Mg3Pt2Al (Fd-3m): theory against experiment

### Lattice constant a
| source | value | notes |
|---|---|---|
| PBEsol | 11.78 Å | calculated |
| lab | 11.802 Å | ordered NiTi2 type |

### Volume
| source | value | notes |
|---|---|---|
| r2SCAN | 17.16 Å³/atom | calculated |
| lab | 17.12 Å³/atom | diffraction |